First-principles data

Formula & Space group & System & Method & Remark & Result & experiment \\
\hline
Zr$_{2}$HfSe$_{6}$ & Immm, no. 71 & - & MACE-MPA-0 (machine-learned potential) & - & heat of formation -1.04 eV/atom & - \\
BSnN$_{2}$Cl & I$\bar{4}$m2, no. 119 & - & GGA-PBEsol & - & ρ 4.790 g cm⁻³; mean nearest-neighbour distance 1.784 Å; lattice constant a 3.859 Å; length of lattice vector c 8.985 Å; average of the 4 shortest interatomic distances from the Sn site 2.125 Å & - \\
WC-type TaC & P-6m2 & - & GGA-PBE & - & heat of formation -0.24 eV/atom & TaC (Fm-3m): formation enthalpy = -35 kcal/mol (298 K) \\
ScInSi2O7 & C2/c & - & revPBE & - & calculated bandgap energy 3.63 eV & - \\
WNbGeSi$_{3}$ & Amm2, no. 38 & +2.4% (100) biaxial strain & GGA-PBEsol & - & average volume per atom 14.9 Å3/atom & - \\
Cr$_{2}$WMoPb$_{4}$O$_{12}$ & I4/mmm, no. 139 & - & DFT-LDA & not the ground state & heat of formation -1.98 eV/atom & - \\
bismuth cobaltate (BiCoO$_{3}$) & R3c, no. 161 & -2% (0001) biaxial strain & MACE-MPA-0 (machine-learned potential) & - & average volume per atom 12.1 Å3/atom & - \\
MoW$_{4}$N$_{5}$ & P$\bar{6}$m2, no. 187 & -0.8% (0001) biaxial strain & PET-MAD-S 1.6 (machine-learned potential) & - & average volume per atom 10.0 Å3/atom & - \\
SnZrSr$_{2}$O$_{6}$ & P4/mmm, no. 123 & - & AM05 & - & calculated bandgap energy 3.75 eV & - \\
SbTe4 & P4/mcc & +2.4% biaxial strain in the (001) plane & GGA-PBEsol & - & out-of-plane strain normal to (001) -2.341 % & - \\
AlTi$_{4}$N$_{3}$ & P6$_{3}$/mmc, no. 194 & - & GGA-PBEsol & - & lowest zone-centre optic mode frequency (negative when imaginary) 69.28 1/cm & - \\
Ti$_{2}$CaSrO$_{6}$ & I$\bar{4}$2m, no. 121 & - & BLYP & - & calculated lowest direct bandgap 2.284 eV & - \\
LaRu2Si2 & I4/mmm & - & GGA-PBEsol & - & average volume per atom 17.4 Å3/atom & - \\
Y$_{2}$GeSiO$_{7}$ & Cm, no. 8 & ε_[001] = -1.5%, uniaxial & r²SCAN & doubtful & harmonic mean of the directional hole effective masses 2.568 m_e & - \\
Mg$_{4}$STe$_{3}$ & P$\bar{4}$m2, no. 115 & (001) plane strained biaxially by +1.5%, remaining dimensions unchanged & GGA-PBE & - & mean nearest-neighbour distance 2.726 Å; minimum distance from S to its nearest neighbors 2.566 Å; maximum first-shell S–neighbour separation r$_{max}$ 2.566 Å & - \\
Ni$_{5}$Pd$_{2}$ & C2/m, no. 12 & ferromagnetically ordered & r²SCAN & - & N(E) within ~0.2 eV of E$_{F}$ 1.251 states/eV per atom; degree of spin polarisation around E$_{F}$ -81.46 %; max. atomic spin moment m$_{s}$ 0.837 μ_B & - \\
CaCl2 & - & sheet, -3% uniaxial strain in its plane, at right angles to a shortest lattice vector & SevenNet-l3i5 (machine-learned potential) & - & energy relative to the unstrained structure 3.401 meV/atom; 2D uniaxial stress σ (positive in tension) -0.747 N/m & - \\
Zr2Co2AsSb & R3m & - & PET-OMat-S (machine-learned potential) & - & bulk modulus B$_{0}$ 128 GPa & - \\
Sc$_{4}$SiO$_{8}$ & C2/m, no. 12 & under 1.5 GPa & GGA-PBEsol & - & effective mass of electrons 2.30 m_e & - \\
wurtzite GaN & P63mc & -2.4% uniaxial strain along [1-100] & optB88-vdW & without LO-TO splitting & highest optical phonon frequency at Γ 660 1/cm & unstrained GaN (P63mc): highest zone-centre phonon = 692 cm⁻¹ (300 K, inelastic x-ray scattering) \\
zinc-blende BP & F-43m & +3% biaxial strain in the (001) plane & GGA-PBEsol & - & energy relative to the unstrained structure 23.54 meV/atom; ⟨σ$_{∥}$⟩ (tension positive) 10.51 GPa & - \\
W$_{3}$TiC$_{2}$N$_{2}$ & P3m1, no. 156 & - & GGA-PBEsol & - & N(E) within ~0.2 eV of E$_{F}$ 0.366 states/eV per atom & - \\
defect chalcopyrite cadmium indium telluride & - & - & GGA-PBEsol & - & average volume per atom 34.5 Å3/atom & volume = 34.10 Å³/atom (diffraction) \\
V$_{8}$Li$_{5}$O$_{16}$ & P$\bar{1}$, no. 2 & - & PBE+U & - & heat of formation -2.46 eV/atom & - \\